DFT results

compound	symmetry	system	method	remark	result	experiment
Cd₅ZnS₃Se₃	Cm	neutral missing cadmium atom (site 4 of 5), 24-atom host supercell, chemical potentials taken from the elemental phases	PBEsol	doubtful	E_f 3.7 eV	-
Rb₂NaMnO₄	P2₁/m	(0 1 0) surface plane, 5.9 Å thick	PBEsol	-	maximum local spin moment 1.443 μ_B	-
Ru3RhAl4	P4/mmm	(110) surface, 10.5 Å film	PBEsol	-	E_vac − E_F 4.8 eV	-
In₃N₂P	Cmc2₁	titanium atom occupying an indium lattice site (site 3 of 3), 1 out of 12	HSE06	-	substitutional energy -2.1 eV	-
Ta₆Co₇ μ phase	-	-	MACE-MPA-0 (machine-learned potential)	-	Hill-averaged shear modulus G_H 77.11 GPa; E_Hill 207.3 GPa; stiffness matrix element C11 324.0 GPa; stiffness matrix element C12 161.6 GPa; stiffness matrix element C13 164.1 GPa; stiffness matrix element C33 368.4 GPa	-
MgCu₅	R32	(101̄0) surface plane, 3.9 Å thick	BEEF-vdW	-	E_vac − E_F 4.1 eV	-
Nb₄W₂Mo₃	P3̄m1	zirconium atom occupying a niobium lattice site (14-fold site), 1 out of 16	BLYP	doubtful: the average over energy may be far from the value at the Fermi level itself, and can even change the other way	density of electronic states g(E) within roughly 0.4 eV on either side of the Fermi level 0.604 states/eV per atom	-
Mg₂GeO₄	Pbam	(0 1 0) surface plane, 4.5 Å thick	MACE-MPA-0+D3(BJ) (machine-learned potential)	-	surface energy 1.8 J/m²	-
BaCuBi	I4₁md	-	MACE-MPA-0 (machine-learned potential)	-	V/N 32 A^3/atom	BaCuBi (P63/mmc): volume 30.43 Å³/atom (diffraction)
MnGa2S4	I-4	Pb substituting for Ga (site 1 of 2), 1 in 10	LDA	-	total spin moment per cell 24 μ_B; maximum local spin moment 4.083 μ_B	-
ZrTa₂AlC₂	P6₃/mmc	neutral hydrogen interstitial, supercell of 48 atoms	r2SCAN+D3(BJ)-ATM	doubtful: the average over energy may be far from the value at the Fermi level itself, and can even change the other way	density of electronic states g(E) within roughly 0.4 eV on either side of the Fermi level 0.259 states/eV per atom	-
Cu₇Ge	Fm3̄m	antimony atom occupying a germanium lattice site, 1 out of 4	r²SCAN	-	lattice parameter a 7.292 Å; average distance from the dopant site to its 12 nearest neighbors 2.643 Å; volume change per atom 2.063 %	-
Hf₂CN	P4/nmm	(1 1 0) surface plane, 6.8 Å thick	r²SCAN	-	E_vac − E_F 2.8 eV	-
HfZrTi₂S₈	C2/m	2D form, 1L nanosheet	HSE06+D3	-	average nearest-neighbor distance ⟨d_NN⟩ 2.448 Å; thickness d from the bottommost to the topmost atom 2.885 Å; lattice parameter a 3.525 Å; b lattice parameter 12.20 Å	-
PdNi5	P-6m2	-	HSE06	doubtful: the run may have ended in a false, metastable or unconverged electronic or spin state	magnetic moment 0.8 Bohr magnetons per atom	-
Ru₂RhNi₂Al₅	P4mm	neutral missing ruthenium atom (14-fold site), supercell of 40 atoms	r²SCAN	-	density of electronic states g(E) within roughly 0.4 eV on either side of the Fermi level 0.387 states/eV per atom	-
Ta₈Nb₅	P1̄	neutral tantalum-on-niobium antisite defect (site 3 of 3), supercell of 26 atoms	PBEsol	-	density of electronic states g(E) within roughly 0.4 eV on either side of the Fermi level 1.299 states/eV per atom	-
Mn2Rh3Ge	-	(010) film, about 13 Å thick (on the ordered crystal's own axes), with Re for the outermost Mn	HSE06	-	density of electronic states g(E) within roughly 0.2 eV on either side of the Fermi level 0.252 states/eV per atom; spin polarization near E_F 16.22 %; maximum local spin moment 4.220 μ_B	-
SrCaCu₄Al₆	P6/mmm	-	LDA	doubtful: it includes the strain energy of another functional's geometry	formation energy referenced to the P6/mmm phases of SrCu₂Al₃ and CaCu₂Al₃ 2.694 meV atom⁻¹	-
Mg₂Si₂P₃As	C2	antimony atom occupying a phosphorus lattice site (site 2 of 2), 1 out of 12	HSE06	-	computed maximum gap around the Fermi energy 1.813 eV; computed E_gap (HOMO-LUMO) 1.813 eV	-
Li₅HF₄	R3̄m	oxygen atom occupying a fluorine lattice site (site 1 of 2), 1 out of 16	PBEsol	-	total spin moment per cell 1 μ_B; maximum local spin moment 0.277 μ_B	-
BaCoTe2O8	C2/m	-	HSE06	-	computed band-gap energy 2.6 eV	-
Fe₅Co₄	I4/mmm	(1 1 0) surface plane, 17.8 Å thick	r²SCAN	-	E_vac − E_F 4.9 eV	-
VCr₂Mn₃	P4/mmm	-	PBEsol	-	density of electronic states g(E) within roughly 0.2 eV on either side of the Fermi level 1.327 states/eV per atom; Hill-averaged shear modulus G_H 120.0 GPa; E_Hill 315.7 GPa; stiffness matrix element C11 463.8 GPa; stiffness matrix element C12 196.1 GPa; stiffness matrix element C13 194.4 GPa	-